Crystal; Space group; System; Method; Remark; Result; observed
1T-titanium diselenide; -; substitutional tantalum impurity at the titanium site, under -3.6% of biaxial strain in the (0001) plane, 1 in 9; r2SCAN; doubtful: it includes the strain energy of another functional's geometry; ΔE_sub 1.0 eV; -
MnBi2Se2Te2; R-3m; sheet, 1 layer; LDA; doubtful: it includes the strain energy of another functional's geometry; heat of formation -0.2 eV/atom; -
YRbS2; R-3m; (11-20) slab, 8.2 Å film; PBE; -; calculated band-gap energy 2.5 eV; YRbS2 (R-3m): optical gap = 4.04 eV (at room temperature, from photoluminescence excitation spectra, on an Eu-doped single crystal)
beta-Si3N4; P63/m; (0001) surface, 5.8 Å film; PBE; -; ionisation energy 6.2 eV; -
ZnCuO2; R3m; substitutional indium impurity at the zinc site, 25% In; MS2; -; electronic DOS in a window of about ±0.4 eV centered on the Fermi energy 0.461 states/eV per atom; -
Nb2C (diniobium carbide); P-3m1; -; LDA; -; calculated band-gap energy 0.0 eV; NbC0.5 (alloy, orthorhombic): band gap = 0 eV (a metal, no gap)
Cd4Se3S; P-43m; Al substituting for Cd, 1 in 16; r2SCAN; -; "unit cell dimension a 6.066 angstrom; average nearest-neighbor distance at the 4-coordinate dopant site 2.395 angstrom; relative change in mean atomic volume -0.372 %"; -
AlGa4P4N; Cm; -; r2SCAN; -; electron band mass 0.15 m_e; -